Calculated properties

crystal	space group	system	experimental value	method	remark	result
infinite-layer NiLaO$_2$	-	biaxially strained by -3% in the (100) plane	-	SevenNet-0 (machine-learned potential)	-	volume 12.9 Å³/atom
magnesium metasilicate perovskite	-	-	volume 8.13 Å³/atom (diffraction)	MACE-MPA-0 (machine-learned potential)	-	volume 8.4 Å³/atom
Zn$_3$BeS$_4$	P-43m	-	-	r2SCAN+D3(BJ)	-	energy of formation -1.08 eV/atom
Ga$_2$IrRhBa	I-4m2	-	-	DFT (PBEsol)	without LO-TO splitting	top optical phonon 245 cm-1
Si$_3$GeSn$_2$	I-4m2	-	-	DFT (LDA)	-	volume 24.8 Å³/atom
Sc$_2$MgGeO$_6$	P-3m1	+1.6% equibiaxial strain in (0001), other strain components zero	-	DFT (r2SCAN)	-	mean in-plane stress, positive in tension 4.571 GPa
Al$_5$N$_2$P$_2$Sb	R3m	-	-	N12	-	computed band gap 0.00 eV
Al$_2$Co$_3$V	P4/mmm	under uniaxial strain of +2.4% in the [001] direction, other dimensions fixed	-	hybrid DFT (HSE06)	-	density of states within about 0.2 eV of the Fermi level 0.353 states/eV per atom; spin polarisation near the Fermi level 34.59 %; largest spin moment on one atom 1.588 μB
Si5C	P3m1	on the lattice of Ge5C	-	vdW-DF	-	density of states within about 0.2 eV of the Fermi level 0.070 states/eV per atom
SrAgSn3	I4mm	-	-	hybrid DFT (HSE06)	without LO-TO splitting	top optical phonon 175 cm-1
Au$_2$LaRbBr$_6$	R3	-	-	EV93	-	computed smallest direct gap 0.471 eV
Cu3Ni	R-3m	-	-	DFT (PBEsol)	-	density of states within about 0.2 eV of the Fermi level 0.508 states/eV per atom; mean Fermi velocity 5.475 10⁵ m/s
AgNa$_2$AsSe$_4$	I-4	-	-	BEEF-vdW	-	energy of formation -0.49 eV/atom
AlB$_3$P$_2$As$_2$	Cmm2	-	-	DFT (PBEsol)	-	volume 14.7 Å³/atom
WVSe$_3$Te	P3m1	-	-	DFT (LDA)	-	volume 20.3 Å³/atom
Al$_2$ZnAuY	I4mm	-	-	MACE-MPA-0 (machine-learned potential)	-	elastic constant C44 49.65 GPa; Poisson's ratio (Hill average) 0.318; longitudinal speed of sound in a polycrystal 4.514 km/s; transverse speed of sound in a polycrystal 2.332 km/s; elastic Debye temperature 289.8 K